{"compound": "Cs2Y2CaMgSe6", "space_group": "Amm2", "method": "MS-B86bl", "calculated min. direct gap [eV]": 2.955}
{"compound": "Mg6Te5S", "space_group": "P31m", "method": "TPSS", "remark": "doubtful: it includes the strain energy of another functional's geometry", "formation energy referenced to the P63mc phases of MgTe and MgS [meV per atom]": 14.56}
{"compound": "BiSb3Se6", "space_group": "Pmn21", "method": "r2SCAN+D3(BJ)", "highest zone-center phonon frequency of the computed cell [cm^-1]": 224.9, "formation energy referenced to the Pnma phases of Sb2Se3 and Bi2Se3 [meV per atom]": 2.922}
{"compound": "tristrontium silicate", "space_group": "P-43m", "method": "evGW0@r2SCAN", "calculated band gap [eV]": 5.12}
{"compound": "BaPdH2", "space_group": "R-3m", "method": "PET-OMat-S (machine-learned potential)", "bulk modulus B [GPa]": 28}
{"compound": "Al4P3As", "space_group": "R3m", "system": "-1.5% isotropic strain within the (0001) plane", "method": "PET-OMat-S (machine-learned potential)", "κl,avg (300 K) [W/(m K)]": 45.59, "lattice thermal conductivity κ⊥ (normal to c) at room temperature [W/(m K)]": 54.89, "isotopically pure lattice thermal conductivity κ_pure at room temperature, averaged over x, y and z [W/(m K)]": 45.59}
{"compound": "iron diantimonide", "space_group": "I4/mcm", "method": "LDA", "near-Fermi-level density of states (DOS, window half-width ≈ 0.2 eV) [states/eV per atom]": 0.833, "spin polarization P close to the Fermi level [%]": -42.09, "largest local spin magnetic moment μ_spin [μB]": 2.329}
{"compound": "lanthanum scandate", "space_group": "P-6m2", "method": "r2SCAN+D3(BJ)", "minimum optical phonon frequency ω_min at the Γ point (imaginary modes negative) [cm^-1]": 109.3, "⟨ε∞⟩": 3.679, "directionally averaged long-wavelength refractive index": 1.918, "experimental value": "LaScO3 (Pnma): refractive index 2.15 (film, ellipsometry at 400 nm)"}
{"compound": "Sc2CuAgSe4", "space_group": "Cm", "method": "GGA-PBEsol", "remark": "doubtful", "⟨ε∞⟩": 11.74, "directionally averaged long-wavelength refractive index": 3.426}
{"compound": "Ti3Cu2", "space_group": "I4/mmm", "system": "pressure: 8 GPa", "method": "r²SCAN", "volumetric strain [%]": -5.238}
{"compound": "MgCdHgSeTe2", "space_group": "P1", "method": "r2SCAN+D3(BJ)", "formation energy referenced to the Cm phases of Cd2HgSeTe2 and Mg2HgSeTe2 [meV per atom]": -6.820}
{"compound": "α-aluminum arsenate", "system": "+1.5% (0001) biaxial strain, out-of-plane dimension fixed", "method": "GGA-PBEsol", "minimum optical phonon frequency ω_min at the Γ point (imaginary modes negative) [cm^-1]": 44.77}
{"compound": "InGa5Se5S", "space_group": "Cm", "system": "at 1 GPa", "method": "r2SCAN+D3(BJ)", "longest Se bond length in the first coordination shell [angstrom]": 2.626, "volumetric strain [%]": -3.194}
{"compound": "AcZn2VN4", "space_group": "I-42m", "system": "uniaxial strain ∥ [001]: -1%", "method": "MACE-MPA-0+D3(BJ) (machine-learned potential)", "uniaxial normal stress (compression negative) [GPa]": -1.022}
{"compound": "RbScS2O8", "space_group": "P-3m1", "method": "GGA-PBEsol", "formation energy from the elements [eV atom⁻¹]": -2.17}
{"compound": "CdRh2Al", "space_group": "Fm-3m", "system": "cell parameters taken from CdRh2In", "method": "r²SCAN", "remark": "without LO-TO splitting", "top zone-centre optical mode [cm^-1]": 197}